Calculated properties

Task: estimate the hybrid DFT (HSE06) result for SnAs2 in Pnma.
Answer: computed band gap 0.43 eV

Task: estimate the r²SCANh result for YHfTaO6 in P312 (remark: without LO-TO splitting).
Answer: top optical phonon 758 cm⁻¹

Q: What does DFT (r2SCAN) give for huntite CaMg3(CO3)4 (temperature: 300)?
A: The lattice thermal conductivity along c at 300 K by the Boltzmann equation in r2SCAN is 3.10 W/(m K).

Task: estimate the hybrid DFT (HSE06) result for ordered K0.5Na0.5SnSb in P3m1.
Answer: computed band gap 0.46 eV

Task: estimate the DFT (r2SCAN) result for SrLa3Mn4Sn4 in Pm.
Answer: shear modulus 34 GPa and Young's modulus 86 GPa

Task: estimate the hybrid DFT (HSE06) result for Sm3O3(PO4) in C2/m (remark: 4f levels left out).
Answer: computed least direct gap 5.80 eV

Task: estimate the DFT (r2SCAN) result for Tm2GaAs2 in P4/nmm.
Answer: volume 22.2 Å³ per atom

Task: estimate the DFT (r2SCAN) result for V2Ru4CuGe in P4/mmm.
Answer: density 10.16 g/cm³, energy above competing phases 6 meV/atom, cohesive energy 5.59 eV/atom and states at Fermi level 0.55 per eV per atom

Task: estimate the DFT (PBEsol) result for MgTcRuB2 in Pmc21.
Answer: energy of formation -0.27 eV per atom

Task: estimate the derived from AMSET without the carriers' screening of phonons (r²SCAN's bands fitted to HSE06's, with spin-orbit coupling), and from the phonons' Boltzmann equation (r²SCAN+rVV10) result for MgSb2Te4 in R-3m (temperature: 600, bands: hse06, carriers: holes, doping: 19).
Answer: peak figure of merit with holes at 600 K for the lattice scaled from 300 K 0.29

Q: What does r²SCAN+rVV10 give for LiBeP in Pnma?
A: The volume is 12.3 Å³ per atom.
Experiment gives LiBeP (P4/nmm) a volume of 13.15 Å³/atom (diffraction).

Task: estimate the a learned potential, in random cells that it relaxed and DFT didn't result for Ta4ReC4 in I4/m (pair: Re Ta).
Answer: ordering energy by a learned potential, in cells that it relaxed and DFT didn't 97 meV per atom